DFT results

[r2SCAN+D4] Lu2SbO3Br3 (C2/m): volume = 20.0 Å³/atom
[DFT (r2SCAN)] BaSn2Sb2 (R-3m): density = 5.90 g/cm³, energy above competing phases = 8 meV/atom, cohesive energy = 3.24 eV/atom, states at Fermi level = 0.008 per eV per atom
[r2SCAN+U+rVV10] MnSbF8 (Pbam): net moment = 0.00 μB/atom
[DFT (r2SCAN)] post-perovskite sodium magnesium fluoride: bulk modulus = 72 GPa; vs measured: bulk modulus = 54 GPa (powder, high-pressure XRD equation of state extrapolated to zero pressure)
[PBEsol+U+V] CaMnO2 (R-3m), element: Mn: mean U by linear response = 5.90 eV, mean V to the ligands by linear response = 0.65 eV, d share of the valence-band top by PBEsol+U+V = 24 %
[hybrid DFT (HSE06)] Ba2ZnP2 (Ibam): calculated least direct gap = 1.39 eV
[rev-vdW-DF2] tin tetrahydride (C2/c): volume = 15.9 Å³/atom
[DFT (PBE)] KNi2S3 (R-3m): energy of formation = -0.62 eV/atom
[DFT (r2SCAN)] Hf2OsIr (Fm-3m), spin polarisation off: density = 17.82 g/cm³, cohesive energy = 7.81 eV/atom, states at Fermi level = 0.89 per eV per atom
[DFT (r2SCAN)] LiRh2O4 (Fd-3m): density = 6.03 g/cm³, energy above competing phases = 11 meV/atom, cohesive energy = 4.63 eV/atom, states at Fermi level = 0.55 per eV per atom
[DFT (r2SCAN)] AgInF4 (P21/c): net moment = 0.00 μB/atom
[hybrid DFT (HSE06)] BeCO3·H2O (Pc): volume = 9.4 Å³/atom
[an optimally tuned hybrid] ferroelectric KDP: calculated band gap = 10.04 eV; vs measured: KH2PO4 (I-42d): band gap = 6.95 eV (298 K)
[DFT (r2SCAN)] aluminium phosphate (C2): calculated band gap = 6.40 eV; vs measured: AlPO4 (phase not stated): optical gap = 8.1 eV
[PBEsol against the same mixture] LaPt4Cd (F-43m), compare: mixture: energy in PBEsol above the mixture of its competing phases = -62 meV per atom
[DFT (r2SCAN)] SrCaCo2O5 (Pmc21): largest atomic moment = 2.69 μB, magnetisation = 0.10 T, lead of parallel spins over the best other order = -86 meV per magnetic atom
[DFT (PBE)] K2Au3Tl (R-3m): net moment = 0.00 μB/atom
[DFT (PBE)] BaAuSb (P63/mmc): net moment = 0.00 μB/atom
[DFT (r2SCAN)] Lu3Ni2CuGa3 (P-62m), spin polarisation off: bulk modulus = 107 GPa
[r2SCANh] BaAl4S7 (Cm): calculated band gap = 3.48 eV
[r2SCAN+rVV10] CsHgBr3 (Pm-3m): density = 5.57 g/cm³, energy above competing phases = 15 meV/atom, cohesive energy = 2.36 eV/atom, states at Fermi level = 0.14 per eV per atom
[DFT (r2SCAN)] GdNi2Sn2 (P4/nmm): largest atomic moment = 7.13 μB, magnetisation = 0.00 T, size of the spin polarisation at Fermi level = 0.0 %, lead of parallel spins over the best other order = -6 meV per magnetic atom
[DFT (r2SCAN)] YFe2Ge3 (Cmmm): volume = 16.5 Å³/atom
[DFT (r2SCAN)] K3Bi2O2F5 (I4/mmm): calculated least direct gap = 4.26 eV